First-principles data

## ordered SrSnAs$_{0.5}$P$_{0.5}$ in Pm, No. 6
MACE-MPA-0 (machine-learned potential) results
volume: 28.8 Å³/atom

## TiPdPb in F-43m
r²SCANh results
theoretical smallest direct gap: 1.598 eV

## ordered In$_{0.6}$Ga$_{0.4}$P in I$\bar{4}$m2, No. 119
PET-OMAD-S (machine-learned potential) results
elastic constant C44: 44.70 GPa
Poisson's ratio (Hill average): 0.288
Vickers hardness (empirical estimate): 5.185 GPa
longitudinal speed of sound in a polycrystal: 5.022 km/s
transverse speed of sound in a polycrystal: 2.741 km/s
elastic Debye temperature: 319.1 K

## beta-O$_{3}$Te
HSE03 results
theoretical band gap: 2.70 eV
observed: optical gap = 3.1 eV (at an unstated temperature, by diffuse reflectance)

## Ga3B2As4Sb in R3m
DFT-PBEsol results
volume: 19.8 Å³/atom

## Cu$_{3}$Pd in P6$_{3}$/mmc, No. 194
DFT-HSE06 results
density of states within about 0.2 eV of the Fermi level: 0.240 states/eV per atom

## LuO$_{6}$SbSn in P312, No. 149
DFT (LDA) results
mean electron mass: 0.32 m_e

## STeTl in P1, No. 1
WC results
hole mass (harmonic mean over directions): 0.150 m_e